DFT results

LuMn2Sb2 in P-3m1 | MACE-MPA-0 (machine-learned potential) | volume: 23.1 A^3/atom
LaMnFeGe2 in I-4m2 | r²SCAN | volume: 19.1 A^3/atom
SrSb₃ in C2/m, #12 | vdW-DF2 | calculated band-gap energy: 0.00 eV
Pb5CdS6 in C2/m | GGA-PBEsol | B_0: 61 GPa
B₂S₂Te₉ in C2, #5 | r²SCAN+D3(BJ) | formation enthalpy: 0.22 eV atom⁻¹
ZrSe2 in C2/m, on the lattice of ZrS2 | DFT-LDA | calculated band-gap energy: 0.00 eV; vs measured: unstrained ZrSe2 (1T, P-3m1): band gap 1.1 eV
Gd2Si2O7 in C2/m | BEEF-vdW | maximum local spin moment: 6.761 μB
HfSnS2Te2 in P3m1, +2% uniaxial strain along [11-20] | r²SCAN+D3(BJ) | frequency of the lowest Γ-point optical mode (negative values denote imaginary frequencies): 15.75 cm⁻¹
WRh in P4/mmm | r²SCAN (remark: without LO-TO splitting) | maximum zone-center phonon frequency (no LO-TO splitting): 185 cm⁻¹
GaIn₂Zr in P4/mmm, #123 | HSE | calculated band-gap energy: 0.00 eV
Ga₃AlZn₄Sc₂ in C222, #21 | GGA-PBEsol | volume: 16.6 A^3/atom
CdMgSi₂SbAs₃ in P1, #1 | Hartree-Fock | B_0: 65 GPa
Ba2N2Te in C2/m | rev-vdW-DF2 | formation enthalpy: -1.10 eV atom⁻¹
In₄SSe₃Te₂ in R3m, #160 | vdW-DF | average DOS within approximately ±0.2 eV of the Fermi level: 0.207 states/eV per atom
Ra₄SO₃ in C2/m, #12 | r²SCAN+D4 | formation enthalpy: -2.42 eV atom⁻¹
OsNaF₆ in R3̄, #148 | HSE | mass per unit volume: 4.785 g/cm^3 | average nearest-neighbor distance: 1.990 angstrom | lattice parameter a: 7.357 angstrom | lattice parameter c: 7.268 angstrom | mean bond length between the Na site and its 12 nearest neighbours: 2.847 angstrom; vs measured: a = 5.37, c = 14.7 Å (powder XRD)
LiNaGeF₆ in P312, #149 | PET-MAD-S 1.6 (machine-learned potential) (remark: without LO-TO splitting) | maximum zone-center phonon frequency (no LO-TO splitting): 603 cm⁻¹
V₂MoN in P4/nmm, #129 | GGA-PBEsol | formation enthalpy: -0.43 eV atom⁻¹
BaAlGaTe4 in P-42m | PET-OMAD-S (machine-learned potential) | volume: 33.8 A^3/atom
ZnCoHf in Cmcm, #63, +0.75% [100] uniaxial strain | rMS-RPBEl | average DOS within approximately ±0.2 eV of the Fermi level: 0.533 states/eV per atom | ΔE vs. the undeformed cell: 0.301 meV atom⁻¹ | uniaxial stress (+ tensile, − compressive): 1.265 GPa
Rh₅W₃ in Amm2, #38 | r²SCAN (remark: doubtful: the average over energy may be far from the value at the Fermi level itself, and can even change the other way) | average DOS within approximately ±0.2 eV of the Fermi level: 0.788 states/eV per atom
Sn2Pt2S2Te5Se in Cm | HSE (remark: doubtful: it includes the strain energy of another functional's geometry) | formation enthalpy: -0.26 eV atom⁻¹
Ag₅Hf in P4/mmm, #123, ε_biax = -1% in the (001) plane | HSE | volume: 18.3 A^3/atom
AgZn₃ in Cmmm, #65 | HSE | average DOS within approximately ±0.2 eV of the Fermi level: 0.212 states/eV per atom | average electron speed at the Fermi level: 12.30 10⁵ m/s